Simulation summary

cubic Ba4OSe3 in Pm-3m by DFT-PBEsol → bulk modulus 44 GPa
C in R-3m, -4.5% biaxial strain in the (0001) plane by GFN1-xTB (tight binding) → energy relative to the unstrained cell 184.4 meV/atom, mean in-plane stress, positive in tension -83.60 GPa
trigonal CMoNTa in P3m1 by revPBE → density of states within about 0.2 eV of the Fermi level 0.413 states/eV per atom, mean Fermi velocity 3.128 10⁵ m/s
rock salt sodium bromide, (110) plane strained biaxially by -1.5% by GW (G0W0@PBE) → theoretical smallest direct gap 6.627 eV [experiment: unstrained NaBr (Fm-3m): band gap = 7.4 eV]
tetragonal AgIr2W in P4/mmm by DFT-PBE → density of states within about 0.2 eV of the Fermi level 0.811 states/eV per atom, mean Fermi velocity 5.120 10⁵ m/s
cubic sodium in Im-3m, relaxed from bcc by DFT-PBEsol (remark: doubtful) → volume 35.5 Å³ per atom [experiment: volume = 37.71 Å³/atom (5 K, diffraction)]
hexagonal lanthanum oxysulfide by DFT-PBE → hole mass (harmonic mean over directions) 1.614 m_e
trigonal BaMg2Sb2 in P-3m1, constrained to the BaMg2Bi2 lattice by HSE06@PBE → theoretical smallest direct gap 1.990 eV
w-boron nitride, +1.5% shear deformation between [1-100] and [0001] by DFT-PBEsol → shear modulus (Hill average) 390.6 GPa, Young's modulus (Hill average) 876.1 GPa, energy relative to the unstrained cell 1.380 meV/atom, shear stress 5.011 GPa, Poisson's ratio (Hill average) 0.121 [experiment: BN (F-43m): Poisson's ratio = 0.12 (single crystal, dense-aggregate value from single-crystal elastic constants); unstrained BN (cubic, F-43m): shear modulus = 405 GPa (polycrystal, 298 K); unstrained BN (hexagonal, P63/mmc): Young's modulus = 35 GPa (ceramic, hot-pressed, perpendicular direction)]
Hf2TiZrN4 in I-4m2 by DFT-PBEsol → volume 11.1 Å³ per atom
cubic AlTa in Pm-3m by r2SCAN+rVV10 → volume 16.4 Å³ per atom
tetragonal CuRuTa2 in I4/mmm by PET-OMAD-S (machine-learned potential) → volume 15.0 Å³ per atom